Compound & Symmetry & System & experimental value & Theory & Mean atomic volume [Å3/atom] \\
\hline
CaAg9In2 & R-3m & - & - & r2SCAN & 20.2 \\
chromous orthosilicate & Fddd & - & volume = 10.89 Å³/atom (diffraction) & r2SCAN+U & 11.0 \\
Hf2NbC3 & P-3m1 & - & - & r2SCAN & 12.0 \\
Sc0.35In0.65NbO4 & P2/c & configurationally random alloy & - & r2SCAN & 11.9 \\
β-MnTe2O5 & - & - & volume = 15.40 Å³/atom (diffraction) & r2SCAN+U & 15.5 \\
YbCu4Cd & F-43m & - & volume = 15.11 Å³/atom (diffraction) & r2SCAN & 15.1 \\
Ag2In2SeS3 & C2 & - & - & r2SCAN+rVV10 & 25.0 \\
Sc2.25Zr0.75Fe2Si3 & Cmcm & random alloy & - & r2SCAN & 16.0 \\
MnSi2O5 & C2/c & - & - & r2SCAN+U & 9.7 \\
monoclinic lanthanum orthotantalate & P21/c & - & volume = 13.58 Å³/atom (diffraction) & r2SCAN & 13.7 \\
Ni0.7Mg0.3Au2F8 & P21/c & configurationally random alloy & - & r2SCAN+U & 13.8 \\
Mg0.5Ca0.5CN2 & R-3m & random alloy & - & r2SCAN & 12.6 \\
La0.5Sr0.5Pd2Ge2 & I4/mmm & configurationally random alloy & - & r2SCAN & 19.7 \\
ZrGeSi (50% Si) & Pnma & configurationally random alloy & - & r2SCAN & 18.2 \\
Sr2V0.375Sn0.625O4 & I4/mmm & configurationally random alloy & - & r2SCAN+U & 14.3 \\
(Gd0.25La0.75)2Sn2O7 & Fd-3m & configurationally random alloy & - & r2SCAN & 13.8 \\